Simulation summary

crystal & symmetry & system & theory & remark & highest zone-center phonon frequency [cm⁻¹] & measured \\
\hline
KInS & P2_1/m & (001)-plane biaxial strain: +2% & PBEsol & without LO-TO splitting & 223 & - \\
COS & R3m & - & rev-vdW-DF2 & without LO-TO splitting & 2000 & COS (R3m): highest zone-centre phonon = 2004 cm⁻¹ (film, 65 K, infrared transmission at normal incidence) \\